Calculated properties

DFT (r2SCAN) run on 3R-silver iron oxide finished: net spin moment = 0.00 Bohr magnetons per atom
hybrid DFT (HSE06) run on Bi2Sr4O [I4/mmm] finished: calculated E_g = 1.42 eV
DFT (r2SCAN) run on Rh5Bi8 [P-1], (10-1) surface (remark: on (10−1), next to Rh) finished: DFT-r2SCAN reaction barrier for CH4 dissociation starting from the free molecule and clean surface = 1.44 eV, E_TS for CH4 dissociation in r2SCAN = 1.44 eV, final-state energy for CH4 dissociation onto adjacent sites (r2SCAN) = 1.40 eV
r2SCAN+rVV10 run on Al2Sr4Ge2S3 [P-3m1] finished: calculated E_g = 0.26 eV
DFT (r2SCAN) run on OsMoC [Pnnm] finished: net spin moment = 0.00 Bohr magnetons per atom
r2SCAN+rVV10 run on Ba2RuH6 [Fm-3m], (111) surface finished: surface energy = 0.55 J/m2
DFT (r2SCAN) run on AgNiO2 (silver nickel oxide) [C2/m] finished: bulk modulus K = 159 GPa
DFT (r2SCAN) run on Ac3Si6N11 [P4bm] finished: heat of formation = -1.49 eV atom⁻¹
r2SCAN+rVV10 run on Nd(OH)3 (neodymium trihydroxide) [P63/m] finished: D_calc = 4.92 g/cm^3, energy above the convex hull of competing phases = -65 meV/atom; vs expt.: density 4.95 g/cm³
the study of doping limits (r2SCAN, against HSE06's band edges) run on B3 aluminum monophosphide finished: p-type doping limit relative to the valence band maximum = -0.06 eV, n-type doping limit below the CBM = -1.05 eV, larger of the n-type and p-type doping limits = -0.06 eV
SCAN run on Sr2Pa2O7 [Fd-3m] finished: heat of formation = -3.62 eV atom⁻¹
DFT (r2SCAN) run on WTaHf3Si3N [P6322], (0001) surface plane finished: E_vac − E_F = 3.82 eV
DFT (r2SCAN) run on Os2LaGeSi [I4mm] finished: bulk modulus K = 138 GPa
r2SCAN+U run on TaInMn2O6 [R3] finished: heat of formation = -2.42 eV atom⁻¹
DFT (r2SCAN) run on CsErS2 [R-3m] (remark: 4f moments left out) finished: net spin moment = 0.00 Bohr magnetons per atom
DFT (r2SCAN) run on Heusler MnCo2Si finished: Fermi velocity (RMS average) = 6.01 10⁵ m/s, intraband plasma frequency for a-axis polarisation = 4.86 eV, plasma frequency along the b axis = 4.86 eV, plasma energy along the c direction = 4.86 eV
DFT (r2SCAN) run on Mo3K2Te4 [Pm-3m], (100) surface plane finished: surface energy = 0.19 J/m2
DFT (r2SCAN) run on Ga2Zn2Ni4CoGe2 [Immm] finished: heat of formation = -0.21 eV atom⁻¹
DFT (r2SCAN) run on SnBa3SeS3 [R3m] finished: net spin moment = 0.00 Bohr magnetons per atom
r2SCAN+U run on Fe3MnZn2O8 [C2/m] finished: oxygen evolution overpotential η = 0.60 V, ΔG(OH* → O*) = 1.76 eV, ΔG(*OH) = -0.44 eV
the study of a defect (r2SCAN, against HSE06's band edges, with one trapped carrier's self-interaction removed) run on Al6TeO12 [R-3], Be_Al center finished: impurity formation energy for a Fermi level at the center of the band gap = 1.56 eV
DFT (r2SCAN) run on Zr8C2N [C2/m] finished: heat of formation = -0.69 eV atom⁻¹
r2SCAN+rVV10 run on Bi2W10Ti4KRb [P4/nmm] finished: D_calc = 11.30 g/cm^3, DOS at the Fermi level = 0.41 per eV per atom
DFT (r2SCAN) run on MgSmSi [P-62m] (remark: 4f moments left out) finished: maximum magnetic moment on an individual atom = 0.24 μ_B, J_s = 0.15 T, abs(P(E_F)) = 19 %
DFT-PBEsol run on chromium germanium carbide MAX phase, (10-12) surface plane finished: E_vac − E_F = 4.27 eV
hybrid DFT (HSE06) run on CaSiN2 [P212121] finished: calculated E_g = 4.64 eV; vs expt.: CaSiN2 (Pbca): optical gap 4.5 eV (at an unstated temperature, by diffuse reflectance)
DFT (r2SCAN) run on Ca2BeZn3P4 [P21/m] finished: D_calc = 3.72 g/cm^3, energy above the convex hull of competing phases = 12 meV/atom, atomization energy per atom = 3.43 eV atom⁻¹
DFT (r2SCAN) run on Sr8Ca7PdO16 [P-1] finished: bulk modulus K = 99 GPa
r2SCAN+rVV10 run on NaCr4Tc(CO)20(C2HNF2)3(CN)F2 [P1] finished: D_calc = 2.11 g/cm^3, energy above the convex hull of competing phases = 514 meV/atom, atomization energy per atom = 5.47 eV atom⁻¹
hybrid DFT (HSE06) run on TiYLaO5 [Pnma] finished: calculated E_g = 5.24 eV
r2SCANh run on Sr15SnW8O40 [P1] finished: calculated band gap with SOC = 3.22 eV, D_calc = 6.62 g/cm^3, energy above the convex hull of competing phases = 29 meV/atom
r2SCAN+rVV10 run on Be2Ca3As2S2 [R-3m], V_S^0 center finished: ΔM_tot per vacancy = 0.00 μ_B